Crystal & Symmetry & System & Functional & Result & measured \\
\hline
scandium nickel borocarbide & I4/mmm & - & GGA-PBEsol & electrical resistivity of a square nanowire 8 nm wide at 300 K 54.1 μΩ cm & - \\
beta-vanadyl phosphate & - & - & HSE & calculated band-gap energy 3.42 eV & - \\
RhAsS & P2₁3 & - & r²SCANh & calculated band-gap energy 1.95 eV & RhAsS (phase not stated): band gap 1.2 eV \\
Ti-Ta-Re compound TiTaRe₂ & Fm3̄m & - & r²SCAN, quasi-harmonic to first order & r²SCAN orientation-averaged coefficient of linear thermal expansion at 300 K 5.0 ppm/°C; r2SCAN average linear TEC in the range 300–1000 K 5.3 ppm/°C; Grüneisen γ (300 K, r²SCAN) 1.62 & - \\
ScSn₂SbO₈ & P2 & - & r²SCAN & CBM effective mass 0.34 mₑ & - \\
lithium scandium sulfide (LiScS₂) & R3̄m & - & HSE & calculated Eg^dir 3.64 eV; density ρ 2.71 g/cc; E_compound − E_competing phases -79 meV/atom & - \\
rubidium potassium cobalt fluoride (RbK₂CoF₆) & R3̄m & treated as non-magnetic & r²SCAN+U & ΔHf -2.71 eV atom⁻¹ & - \\
maleevite (BaSi₂B₂O₈) & - & - & r²SCAN & average volume per atom 11.7 Å³/atom & volume 11.57 Å³/atom (diffraction) \\